DFT results

* Rh₂Ca (Fd3̄m, no. 227), Pd replacing Rh, 1/16 substitution: PBE lattice constant a 7.573 angstrom, avg. dopant–NN distance (6 neighbors) 2.717 angstrom, lattice volume change on a per-atom basis 0.384 %
* WMoO6 (P4mm), N substituting for O (next to 1 W), 8.33% N: PBEsol lattice constant a 5.322 angstrom, c-axis length 3.967 angstrom, average distance from the impurity site to its closest neighbour 1.808 angstrom, lattice volume change on a per-atom basis 0.763 %
* IrLaSi₃ (I4mm, no. 107), (100) slab, slab thickness = 4.3 Å: r2SCAN WF 4.15 eV
* AlGaN₂ (Pmn2₁, no. 31), (100) slab, slab thickness = 6.3 Å: PBE E_surf 1.90 J m-2
* ZrTiN2 (P2/m), O substituting for N (next to 2 Ti and 4 Zr), 1 in 16: PBEsol ΔE_sub -1.57 eV
* marcasite FeTe₂, Co replacing Fe, 12.5% Co substitution: PBE (remark: doubtful) lattice constant a 5.273 angstrom, lattice parameter b 6.257 angstrom, c-axis length 3.896 angstrom, avg. dopant–NN distance (6 neighbors) 2.584 angstrom, lattice volume change on a per-atom basis 0.473 %
* ZnSnSe₂ (R3m, no. 160): PET-OMat-S+D3(BJ) (machine-learned potential) lowest optical-branch frequency at the BZ center (negative for an imaginary mode) 37.21 1/cm
* TlYMg (P6̄2m, no. 189), (101̄0) slab, slab thickness = 13.1 Å: MACE-MPA-0 (machine-learned potential) E_surf 1.02 J m-2
* C15 HfW2 (Fd-3m): PBEsol lattice constant a 7.542 angstrom; vs experiment: a = 7.599 Å (diffraction)
* ZrHfC₂ (P4/mmm, no. 123), (110) slab, slab thickness = 4.7 Å: LDA (remark: doubtful) WF 3.45 eV
* In2Si2O7 (C2/m), (110) surface, 10.4 Å film: HSE06@PBE CBM depth below vacuum 4.53 eV
* Al₂InP₂As (Imm2, no. 44), Sn replacing In, 1/5 substitution: PET-MAD-S 1.6 (machine-learned potential) ΔE_sub 0.75 eV